First-principles data

Q: What does HSE06 hybrid DFT give for ordered InSe0.75S0.25 (space group R3m, No. 160) (at 4 GPa)?
A: The calculated electronic band gap is 1.1 eV.

As measured, PdAg2P2O7 (C2/c) has a = 15.739, b = 5.718, c = 8.187 Å (single crystal, 293 K, single-crystal X-ray diffraction, on the paper's own axes).
Task: estimate the DFT (PBE) result for PdAg2P2O7 (space group C2/c, No. 15) (-1% biaxial strain in the (010) plane).
Answer: a-axis lattice constant 16.33 angstrom, lattice constant b 5.779 angstrom, cell length c 8.537 angstrom, mass density 4.768 g cm⁻³, mean distance to the closest neighbouring atom 1.713 angstrom and minimum first-shell distance around O 1.511 angstrom

Task: estimate the DFT-LDA result for ZrAl2PbO6 (space group R32, No. 155).
Answer: mh* (harmonic average over directions) 1.143 m0

Task: estimate the HSE03 result for SnGeSi2O8 (space group Cmmm, No. 65) (+0.8% biaxial strain in the (001) plane).
Answer: calculated lowest direct band-gap energy E_dir 3.647 eV

Q: What does r2SCAN+rVV10 give for anhydrite (CaSO4) (space group Cmcm) (+0.5% biaxial strain in the (100) plane) (remark: doubtful)?
A: The mh* (harmonic average over directions) is 3.506 m0.

Q: What does SCAN give for SnSi3C2Ge2 (space group Cmm2, No. 35) (at 7.5 GPa)?
A: The density of states within about 0.2 eV of the Fermi energy is 0.185 states/eV per atom.

Q: What does r2SCAN meta-GGA give for Pb5SSe4 (space group Immm) (+1.2% uniaxial strain along [001])?
A: The volume per atom is 29 Å³/atom.

Task: estimate the DFT-LDA result for MgGe2ZrO5 (space group P3m1, No. 156) (+1.5% biaxial strain in the (0001) plane, other dimensions held) (remark: doubtful).
Answer: electron effective mass m* 0.85 m0

Task: estimate the r2SCAN meta-GGA result for BiInAg (space group Imm2, No. 44) (+1% uniaxial strain along [010]).
Answer: density of states within about 0.2 eV of the Fermi energy 0.403 states/eV per atom, Fermi velocity averaged over the Fermi surface 10.08 10⁵ m/s and uniaxial stress (tension positive) 0.266 GPa

Q: What does SevenNet-0 (machine-learned potential) give for ordered HgS0.5Se0.5 (space group P3m1, No. 156)?
A: The volume per atom is 29 Å³/atom.

Experimentally, IrLi2O3 (Fddd) has an ordered moment of 0.47 μB (for Ir, for a moment that rotates on an ellipse, at 5.6 K, by neutron diffraction, on a powder).
Task: estimate the HSE06@PBE result for IrLi2O3 (space group C2/m, No. 12) (+3% uniaxial strain along [001]).
Answer: largest on-site spin moment 0.559 Bohr magnetons

Task: estimate the DFT-LDA result for an ultrathin sheet of ScTeCl.
Answer: calculated electronic band gap 1.9 eV

Q: What does MACE-MPA-0 (machine-learned potential) give for ordered TiSi0.625Ge0.375 (space group Cm, No. 8) (at 2 GPa)?
A: The volume per atom is 15 Å³/atom.

Task: estimate the DFT (PBE) result for GaInPAs (space group P3m1, No. 156) (-1% uniaxial strain along [0001]).
Answer: strain energy 0.993 meV/atom and uniaxial stress (tension positive) -1.214 GPa

Q: What does DFT (PBE) give for ordered Sn0.25Si0.75C (space group Amm2, No. 38) (+1.5% uniaxial strain along [001])?
A: The volume per atom is 12 Å³/atom.

Q: What does DFT (PBEsol) give for AlGaIn2N4 (space group P3m1, No. 156) (P3m1 order with 40% unlike pairs)?
A: The configurational energy relative to the ordered P3m1 structure containing 20% unlike pairs is -4.142 meV/atom.

Experiment gives ScBO3 (R-3c) a volume of 9.93 Å³/atom (diffraction).
Q: What does CHGNet 0.3.0 (machine-learned potential) give for calcite-type ScBO3?
A: The volume per atom is 10 Å³/atom.

Task: estimate the PBE+U result for Al2EuS4 (space group Cccm, No. 66).
Answer: magnetization M 1.0 μB/atom

Q: What does DFT-LDA give for ordered Sc2Se1.5Te1.5 (space group P2/m, No. 10)?
A: The E_form is -1.5 eV per atom.

Q: What does WC give for Li2NbBiO6 (space group R3) (remark: doubtful: it includes the strain energy of another functional's geometry)?
A: The E_form is -1.8 eV per atom.

Task: estimate the rSCAN result for Co2Ag2AlAs (space group P3m1) (remark: doubtful).
Answer: largest on-site spin moment 1.412 Bohr magnetons

Q: What does DFT (PBEsol) give for InAlO3 (space group Cm) (+1.6% biaxial strain in the (010) plane, other dimensions held) (remark: doubtful)?
A: The mh* (harmonic average over directions) is 2.992 m0.

Q: What does DFT (PBE) give for Al2Sc3YN6 (space group P3m1, No. 156) (P3m1 order with 8% unlike pairs)?
A: The E_form is -1.5 eV per atom.

Task: estimate the DFT (PBE) result for WS3 (space group P-42_1m, No. 113).
Answer: relative energy E_rel (reference: P6/mmm structure) -183.8 meV/atom

Task: estimate the HSE06@PBE result for LiAlH4 (space group I41/a) (-1% uniaxial strain along [001]).
Answer: calculated lowest direct band-gap energy E_dir 4.905 eV

In experiments on FePd (CuAuI type, P4/mmm), the ordered moment is 2.85 μB (for Fe).
Task: estimate the DFT (PBEsol) result for FePd (space group Pm-3m, No. 221) (remark: not the ground state).
Answer: density of states within about 0.2 eV of the Fermi energy 1.497 states/eV per atom, Fermi velocity averaged over the Fermi surface 2.673 10⁵ m/s, degree of spin polarisation around EF -84.60 % and largest on-site spin moment 3.083 Bohr magnetons

Q: What does AM05 give for Cd3Zr (space group Pm-3m, No. 221)?
A: The density of states within about 0.2 eV of the Fermi energy is 0.771 states/eV per atom and the Fermi velocity averaged over the Fermi surface is 4.037 10⁵ m/s.

Task: estimate the LAK result for Ni8PdFe2Mn (space group P4mm, No. 99) (+1.5% uniaxial strain along [001]).
Answer: density of states within about 0.4 eV of the Fermi energy 0.450 states/eV per atom, degree of spin polarisation around EF -43.23 % and largest on-site spin moment 3.744 Bohr magnetons

Experimentally, unstrained SiO2 (P6222) has a volume of 13.23 Å³/atom (diffraction).
Q: What does PET-MAD-S 1.6 (machine-learned potential) give for SiO2 (space group P6222) (+1% biaxial strain in the (0001) plane)?
A: The volume per atom is 14 Å³/atom.

Q: What does DFT (PBEsol) give for ordered Sn0.25Si0.75 (space group P3m1, No. 156)?
A: The polycrystalline shear modulus in the Voigt-Reuss-Hill approximation is 42.27 GPa, the E_Hill is 106.4 GPa, the elastic stiffness constant C11 is 131.3 GPa, the elastic stiffness constant C12 is 51.39 GPa, the elastic stiffness constant C13 is 32.32 GPa and the elastic stiffness constant C33 is 168.7 GPa.

Q: What does DFT (PBE) give for MoHfK2S6 (space group P4/mmm, No. 123) (at 6 GPa)?
A: The volume per atom is 22 Å³/atom.

Q: What does DFT (PBEsol) give for an ultrathin sheet of CdBr2?
A: The calculated lowest direct band-gap energy E_dir is 3.305 eV.